Calculated properties

We ran DFT (LDA) on NaLaSn₂O₆ [Fm3̄m] (external pressure of 2.5 GPa) and found that its volume is 13 Å³/atom.

When InGa₄Al₃N₈ [Cm] (+2% axial strain in the [001] direction) is calculated with DFT-r2SCAN, the mean electron effective mass is 0.21 m_e.

When GeSi₂N₄ [P2₁/m] (-3% equibiaxial strain in (001)) is calculated with DFT-PBEsol (remark: doubtful), the energy relative to the unstrained cell is 27.55 meV/atom and the hole mass (harmonic mean over directions) is 1.392 m_e.

We ran DFT-PBE on B2 PtAl [Pm3̄m] ((001) biaxial strain, ε_∥ = +1.5%, ε_⊥ = 0) (remark: without LO-TO splitting) and found that its highest zone-center phonon frequency is 190 cm-1.

We ran DFT (LDA) on BiSbSe3 [Pnma] and found that its computed smallest direct gap is 0.753 eV.

We ran SevenNet-l3i5 (machine-learned potential) on TaNbN2 [P321] and found that its volume is 12 Å³/atom.

We ran DFT-PBEsol on β-cesium lead iodide ((001) biaxial strain, ε_∥ = -4.5%, ε_⊥ = 0) and found that its mean distance to the nearest neighbour is 3.215 Å, its shortest distance from Pb to its first shell of neighbours is 3.052 Å and its longest distance from Pb to its first shell of neighbours is 3.185 Å.

We ran DFT-HSE06 on wurtzite cadmium telluride [P6₃mc] (Cmc21 symmetry before relaxation) and found that its computed smallest direct gap is 1.403 eV. In experiments on CdTe (P63mc), the band gap is 1.47 eV (film, UV-Vis absorption).

When BAlAsBi [P3m1] is calculated with DFT-PBEsol, the volume is 22 Å³/atom.

We ran DFT-PBE on Ge₄SSe₃ [Pm] (+0.5% axial strain in the [010] direction) and found that its mean electron effective mass is 0.24 m_e.

When cinnabar-type mercury selenide is calculated with DFT (LDA), the computed smallest direct gap is 0.649 eV. When HgSe (F-43m) is measured, the band gap is 0.0 eV (zero-gap material).

When LiAlS2 [P3m1] (+3% biaxial strain in the (0001) plane, other dimensions held) is calculated with GW (G0W0@PBE), the computed smallest direct gap is 3.022 eV.

When CuAl3 [P4/mmm] is calculated with PET-OMAD-S (machine-learned potential), the shear modulus (Hill average) is 38.74 GPa, the Young's modulus (Hill average) is 101.8 GPa, the energy relative to the P-3m1 structure is -56.54 meV/atom, the Poisson's ratio (Hill average) is 0.313, the longitudinal speed of sound in a polycrystal is 5.885 km/s and the transverse speed of sound in a polycrystal is 3.070 km/s.

We ran DFT-r2SCAN on La₃AgSiS₇ [P6₃] (-0.75% axial strain in the [0001] direction) and found that its lattice constant a is 10.51 Å, its lattice constant c is 5.776 Å, its density is 4.672 g/cm³, its mean distance to the nearest neighbour is 2.429 Å, its shortest distance from S to its first shell of neighbours is 2.097 Å and its longest distance from S to its first shell of neighbours is 2.446 Å. Experiment gives unstrained La3AgSiS7 (hexagonal, P63) a = 10.421 Å.

We ran DFT-PBE on TiPtSi [F4̄3m] and found that its formation energy is -0.9 eV/atom.

When Cu₃Ni₂ [P4/mmm] is calculated with SevenNet-0 (machine-learned potential), the formation energy is 0.0 eV/atom.

We ran EAM (force field) on trititanium aluminide [P6₃/mmc] and found that its lowest optical phonon at the zone centre (negative if imaginary) is 138.6 cm⁻¹.

We ran DFT-PBE on manganese telluride [Cmcm] and found that its density of states within about 0.4 eV of the Fermi level is 0.622 states/eV per atom and its largest spin moment on one atom is 3.566 μB. As measured, MnTe (P63/mmc) has an ordered moment of 4.62 μB (for Mn, at 2 K, by neutron diffraction, on a single crystal).

We ran DFT-PBEsol on GaInO₃ [R3c] and found that its computed band gap is 1.7 eV. In experiments on GaInO3 (β-Ga2O3 type, C2/m), the band gap is 3.3 eV (approximate).

We ran rigid-ion Morse (force field) on BST50 [Fm3̄m] (ε = +1.6% along [001], all other strain components zero) and found that its energy relative to the unstrained cell is 2.254 meV/atom and its uniaxial stress, positive in tension is 3.529 GPa.

When an atomically thin sheet of InGe₂SbS₅ (biaxial strain ε_∥ = +1.2%) is calculated with HSE06@PBE (remark: doubtful), the ionization energy is 5.8 eV.

We ran PBE+D3(BJ) on cuprous aluminum tetrachloride [P2/m] (-2.4% axial strain in the [100] direction) and found that its volume is 20 Å³/atom. In experiments on unstrained CuAlCl4 (Pna21), the volume is 25.06 Å³/atom (293 K, diffraction).

We ran DFT (LDA) on an atomically thin sheet of Pb₂SnGeS₄ (remark: doubtful) and found that its ionization energy is 3.8 eV.

When Hf₃ScTi₄Si₈ [Pm] is calculated with DFT-PBEsol (remark: doubtful: the average over energy may be far from the value at the Fermi level itself, and can even change the other way), the density of states within about 0.4 eV of the Fermi level is 0.397 states/eV per atom.